TaVO5 (space group P2/m), +1% biaxial strain in the (001) plane; PBEsol; volume: 15.9 Å³ per atom [measured: unstrained TaVO5 (Pnma): volume = 16.19 Å³/atom (diffraction)]
AlNi (space group P4/mmm), on the lattice of AlCu; r2SCAN; bulk modulus: 110 GPa [measured: unstrained AlNi (Pm-3m): bulk modulus = 166 GPa]
CdO3Zn2 (space group P6_3mc); r2SCAN; bulk modulus: 129 GPa
GeSi (space group P-3m1); Tersoff (force field); volume: 21.3 Å³ per atom
AlIn2N6Sc3 (space group C2/m); PBE0; calculated band gap: 3.57 eV
BaBiCl8La (space group C2); MACE-MPA-0 (machine-learned potential); volume: 27.1 Å³ per atom
N2NbTa (space group Pmma); r2SCAN; volume: 10.6 Å³ per atom
MoTi (space group Cmmm), -0.8% strain applied along the [010] axis; r2SCAN; density of states within about 0.2 eV of the Fermi level: 1.171 states/eV per atom; mean Fermi velocity: 4.472 10⁵ m/s